Simulation summary

BeTe (beryllium telluride) (Pnma)
functional: HSE06+D3
volume: 22 Å³ per atom

Ir3CoTa2 (I4_1md)
functional: r²SCAN
volume: 15 Å³ per atom

famatinite Cu3SbS4
functional: HSE06
volume: 20 Å³ per atom
experiment: volume 19.55 Å³/atom (diffraction)

MoCrB2 (I41md)
functional: LDA
volume: 9 Å³ per atom

Be3BN3 (R3m)
functional: r²SCAN
volume: 7 Å³ per atom

W4Nb5CsSi18N36 (P-6)
functional: r²SCAN
volume: 14 Å³ per atom

NbTaS3 (Cmc2_1)
functional: r²SCAN
volume: 18 Å³ per atom

NaSi2As3O12 (R-3)
functional: r2SCAN+rVV10
volume: 11 Å³ per atom

HgCu2O4 (Pbcm)
functional: r²SCAN
volume: 11 Å³ per atom

W6In4N9 (P-62m)
functional: r2SCAN+rVV10
volume: 15 Å³ per atom

CuAg2SbSe4 (I-42m)
functional: r2SCAN+rVV10
volume: 25 Å³ per atom

ZnB4N4 (P-3m1)
functional: r²SCAN
volume: 11 Å³ per atom

Li2ZrCl6 (lithium zirconium chloride) (P4_2/mnm)
functional: r2SCAN+rVV10
volume: 22 Å³ per atom

Cs3ErAs2 (Ia-3)
functional: r²SCAN
volume: 39 Å³ per atom

Ga2SiTe (P-4m2)
functional: PBEsol
volume: 25 Å³ per atom

TiScN2 (R-3m)
functional: r²SCAN
volume: 10 Å³ per atom

BaMgO2 (P3121)
functional: HSE06
volume: 17 Å³ per atom

AgLiF4 (I-4)
functional: HSEsol
volume: 15 Å³ per atom

BiLa3O3 (Pnnm), ISPIN = 1
functional: r²SCAN
volume: 22 Å³ per atom

Ba3Sc2Te2O12 (P42/mcm)
functional: r²SCAN
volume: 14 Å³ per atom

TiMn2O5 (Cmcm)
functional: HSE06
volume: 12 Å³ per atom

Ti3Ga2O8 (R-3m)
functional: r²SCAN
volume: 12 Å³ per atom

Au2Zr3C2 (R-3m)
functional: r²SCAN
volume: 16 Å³ per atom

ZnMg2O3 (I4/mmm)
functional: r²SCAN
volume: 9 Å³ per atom